Computed values

1. U4CN3 (Pm-3m): r2SCAN meta-GGA formation enthalpy -1.2 eV atom⁻¹
2. AuCl4Cs (C2/c, #15): r2SCAN+rVV10 formation enthalpy -1.2 eV atom⁻¹
3. UB12 (P-3m1): DFT (PBE) formation enthalpy -0.2 eV atom⁻¹; vs experiment: UB12 (Fm-3m): formation enthalpy -433.2 kJ/mol (298 K)
4. MnPtGa4 (P42/mmc): r2SCAN meta-GGA formation enthalpy -0.3 eV atom⁻¹
5. P2TiW (Imm2, #44): DFT (PBE) formation enthalpy -0.8 eV atom⁻¹
6. AsCo4GeTi2 (P4/mmm, #123): r2SCAN meta-GGA formation enthalpy -0.4 eV atom⁻¹
7. BiF6Rb (R-3, #148): DFT (PBE) formation enthalpy -2.2 eV atom⁻¹
8. Li2AlCrS4 (P2/c): DFT (PBE) formation enthalpy -1.1 eV atom⁻¹
9. CsLiNpS3 (Cmcm, #63): r2SCAN meta-GGA formation enthalpy -1.8 eV atom⁻¹
10. Cr2F3Fe2O5 (Amm2, #38): r2SCAN+U formation enthalpy -2.2 eV atom⁻¹
11. AgCl6FeRb2 (I4/m, #87): r2SCAN+U+rVV10 formation enthalpy -1.5 eV atom⁻¹
12. As2ScZr (P4/mmm, #123): r2SCAN meta-GGA formation enthalpy -1.5 eV atom⁻¹
13. I2Sr (Pbcn, #60): vdW-DF3-opt2 formation enthalpy -1.7 eV atom⁻¹; vs experiment: I2Sr (Pbca): formation enthalpy -566.7 kJ/mol, or -1.958 eV/atom (298 K)
14. Cs2F6IrLi (Fm-3m, #225): r2SCAN meta-GGA formation enthalpy -2.5 eV atom⁻¹
15. LiO6Tc2V (Pnnm, #58): r2SCAN+U formation enthalpy -2.0 eV atom⁻¹
16. Pt4RbSi4 (I4/m, #87): r2SCAN meta-GGA formation enthalpy -0.7 eV atom⁻¹
17. Fe2Se3 (C2/m, #12): r2SCAN meta-GGA formation enthalpy -0.4 eV atom⁻¹
18. BIN2Sr2 (P6_3/mmc, #194): r2SCAN+rVV10 formation enthalpy -1.5 eV atom⁻¹
19. CeLi4Tl3 (Im-3m, #229): DFT (PBE) formation enthalpy -0.1 eV atom⁻¹
20. Hf2LaS6Tl (Pmn2_1, #31): r2SCAN+rVV10 formation enthalpy -1.8 eV atom⁻¹
21. Ca3TeO6 (R3): r2SCAN meta-GGA formation enthalpy -2.6 eV atom⁻¹
22. O2Te (P2_12_12_1, #19): r2SCAN+D4 formation enthalpy -1.1 eV atom⁻¹; vs experiment: O2Te (P43212): formation enthalpy -322.7 kJ/mol (298.15 K)
23. F3RbSn (P6_3mc, #186): HSE06 hybrid DFT formation enthalpy -2.5 eV atom⁻¹
24. tavorite-type FeHO5S: r2SCAN meta-GGA formation enthalpy -1.5 eV atom⁻¹